Simulation summary

orthorhombic Bi6 Cu3 I1 S10 (Pnma, #62) by r²SCAN+rVV10 → volume 23.6 Å³/atom [experiment: volume = 23.98 Å³/atom (296 K, diffraction)]
monoclinic Al1 O8 Te2 V1 (P2_1/c, #14) by HSEsol → volume 12.7 Å³/atom [experiment: volume = 13.05 Å³/atom (298 K, diffraction)]
monoclinic Ba3 O15 Sr2 Ti5 (C2/m, #12) by HSE06+D3 → volume 12.0 Å³/atom
tetragonal Au2 Ge2 La1 (I4/mmm, #139) by PBE+D3 → volume 20.6 Å³/atom
monoclinic Ag2 Ge1 In2 Se6 (Cc, #9) by DFT (PBEsol) → volume 25.6 Å³/atom [experiment: volume = 25.76 Å³/atom (diffraction)]
L12 LuPt3 (Pm-3m, #221) by revPBE → volume 17.3 Å³/atom [experiment: volume = 16.33 Å³/atom (diffraction)]
monoclinic Na2 O13 Ti6 (C2/m, #12) by DFT (PBE) → volume 12.5 Å³/atom [experiment: volume = 12.20 Å³/atom (diffraction)]
chalcopyrite LiGaTe2 (I-42d, #122) by r2SCAN meta-GGA → volume 30.1 Å³/atom